{"compound": "ScAuOSe", "space_group": "P21", "method": "r²SCAN", "unit cell dimension a [Å]": 5.472, "cell length b [Å]": 5.463, "unit-cell parameter c [Å]": 10.61}
{"compound": "K1 O3 Ru1", "space_group": "R-3m, rhombohedral", "method": "PBEsol", "formation enthalpy [eV per atom]": -1.3}
{"compound": "monoclinic ZrO2", "space_group": "P21/c", "method": "r²SCAN", "calculated largest Eg near the Fermi energy [eV]": 4.131, "calculated energy gap between occupied and unoccupied states [eV]": 4.131, "experiment": "band gap 5.5 eV"}
{"compound": "GdP", "space_group": "Fm-3m", "system": "(001) surface, 11.3 Å film", "method": "HSE06", "density of electronic states g(E) within roughly 0.2 eV on either side of the Fermi level [states/eV per atom]": 0.032, "max. atomic spin moment ms [μ_B]": 6.890}
{"compound": "Sb2 Zn3", "space_group": "P-1, triclinic", "system": "sulfur at the antimony position (site 2 of 2), on 1 of 12 sublattice sites", "method": "HSE06", "density of electronic states g(E) within roughly 0.4 eV on either side of the Fermi level [states/eV per atom]": 0.079}
{"compound": "Hf3NbAl2", "space_group": "P-3m1", "method": "HSE06", "remark": "doubtful: it includes the strain energy of another functional's geometry", "formation enthalpy [eV per atom]": -0.3}
{"compound": "CuGa2AsSe2", "space_group": "I-4m2", "system": "Bi substituting for Se, 1 in 10", "method": "vdW-DF2", "remark": "doubtful: it includes the strain energy of another functional's geometry", "substitution energy [eV]": 1.6}
{"compound": "La5Ge2Te", "space_group": "Fmmm", "system": "neutral Ge-on-Te antisite, 32-atom cell, from the pure elements", "method": "r²SCAN", "ΔEf [eV]": 1.5}
{"compound": "Au1 Ga3 Ti4", "space_group": "P4/mmm, tetragonal", "method": "r²SCAN", "unit cell dimension a [Å]": 2.817, "unit-cell parameter c [Å]": 15.84}
{"compound": "Ga6NP2As3", "space_group": "C2", "system": "neutral H interstitial, 36-atom cell, from the pure elements", "method": "r²SCAN+D3(BJ)-ATM+SOC", "remark": "doubtful: it includes the strain energy of another functional's geometry", "ΔEf [eV]": 0.8}
{"compound": "As1 Au1 C2 Ti4", "space_group": "P-6m2, hexagonal", "system": "copper at the gold position, on 1 of 4 sublattice sites", "method": "LDA", "remark": "doubtful: it includes the strain energy of another functional's geometry", "substitution energy [eV]": 1.1}
{"compound": "Au1 Fe1 Sc2", "space_group": "P4/mmm, tetragonal", "system": "neutral iron vacancy defect, 32-atom supercell", "method": "HSE06", "density of electronic states g(E) within roughly 0.4 eV on either side of the Fermi level [states/eV per atom]": 0.369}
{"compound": "H2 I1 Na3", "space_group": "Immm, orthorhombic", "method": "TASK", "electron effective mass [m_e]": 0.50}
{"compound": "Hf3 Te2", "space_group": "I4/mmm, tetragonal", "system": "lead at the hafnium position (13-fold site), on 1 of 15 sublattice sites", "method": "HSE06+D3(BJ)", "substitution energy [eV]": 2.1}
{"compound": "Co5 Ti3", "space_group": "Cmmm, orthorhombic", "system": "scandium at the titanium position (10-fold site), on 1 of 12 sublattice sites", "method": "PBEsol", "density of electronic states g(E) within roughly 0.4 eV on either side of the Fermi level [states/eV per atom]": 0.815, "near-EF spin polarization [%]": -13.69, "total magnetic moment per cell [μ_B]": 2.704, "max. atomic spin moment ms [μ_B]": 0.477}
{"compound": "Y4PoTe3", "space_group": "Pm-3m", "method": "rev-vdW-DF2", "formation enthalpy [eV per atom]": -1.2}
{"compound": "Bi1 K1 Te2(11-20) slab", "space_group": "R-3m, rhombohedral", "system": "4.5 Å thick", "method": "HSE06", "calculated minimum direct energy gap [eV]": 2.408}
{"compound": "Al4 As4 In1 Sb1(11-20) slab", "space_group": "R3m, rhombohedral", "system": "6.2 Å thick", "method": "HSE06", "mean nearest-neighbour (NN) spacing [Å]": 2.481, "slab thickness between the outermost nuclei [Å]": 4.919, "shortest interatomic contact [Å]": 2.421}
{"compound": "As3 Cd2 Sb1 Sn2", "space_group": "C2, monoclinic", "system": "neutral tin-on-antimony antisite, 32-atom supercell", "method": "HISS", "remark": "doubtful: the moment doesn't fit the electron count, so bands are partly filled on this k-mesh", "calculated energy gap between occupied and unoccupied states [eV]": 0.000, "total magnetic moment per cell [μ_B]": 0.509, "max. atomic spin moment ms [μ_B]": 0.158}
{"compound": "BaGaTaO5", "space_group": "C2/c", "system": "(010) surface, 9.4 Å film", "method": "HSE12", "ionization potential [eV]": 6.2}
{"compound": "Ga3 Mg2 Pd2", "space_group": "C2/m, monoclinic", "method": "r²SCAN+SOC", "V/N [Å³ per atom]": 17}
{"compound": "orthorhombic MgGeN2", "space_group": "Pna21", "system": "Au substituting for Mg, 1 in 8", "method": "r²SCAN", "total magnetic moment per cell [μ_B]": 1, "max. atomic spin moment ms [μ_B]": 0.311}
{"compound": "Al2 La1 O6 Sc1", "space_group": "P4/mmm, tetragonal", "method": "PBEsol", "V/N [Å³ per atom]": 10}
{"compound": "Pt1 S2 Sn1 Te2", "space_group": "Imm2, orthorhombic", "system": "bismuth at the tellurium position (next to 2 Pt and 1 Sn), on 1 of 8 sublattice sites", "method": "optB88-vdW", "density of electronic states g(E) within roughly 0.4 eV on either side of the Fermi level [states/eV per atom]": 0.256}
{"compound": "Ag2 Ca1 Ge2", "space_group": "I4/mmm, tetragonal", "method": "PBEsol", "density of electronic states g(E) within roughly 0.4 eV on either side of the Fermi level [states/eV per atom]": 0.316}
{"compound": "Cr1 Nb3", "space_group": "C2/m, monoclinic", "method": "PBEsol", "bulk modulus B [GPa]": 196}
{"compound": "O7 P2 Zr1(001) slab", "space_group": "Pnnm, orthorhombic", "system": "8.2 Å thick", "method": "PBEsol", "ionization potential [eV]": 7.3}
{"compound": "Au1 La2 Ni4 Sb3", "space_group": "P-4m2, tetragonal", "method": "PBEsol", "density of electronic states g(E) within roughly 0.4 eV on either side of the Fermi level [states/eV per atom]": 0.589}
{"compound": "PuOCl", "space_group": "P4/nmm", "system": "(100) surface, 9.8 Å film", "method": "HISS", "max. atomic spin moment ms [μ_B]": 4.379}
{"compound": "Se1 Te1 Y2(11-20) slab", "space_group": "P63/mmc, hexagonal", "system": "4.1 Å thick", "method": "HSE06", "remark": "doubtful: it includes the strain energy of another functional's geometry", "γ_surf [J/m²]": 0.7}
{"compound": "Au5 Ga1 Sr1", "space_group": "I-4m2, tetragonal", "method": "LDA", "density of electronic states g(E) within roughly 0.2 eV on either side of the Fermi level [states/eV per atom]": 0.318}
{"compound": "Ba2CdBi2", "space_group": "Cmc21", "system": "(100) surface, 7.5 Å film", "method": "PBEsol", "EA [eV]": 3.4}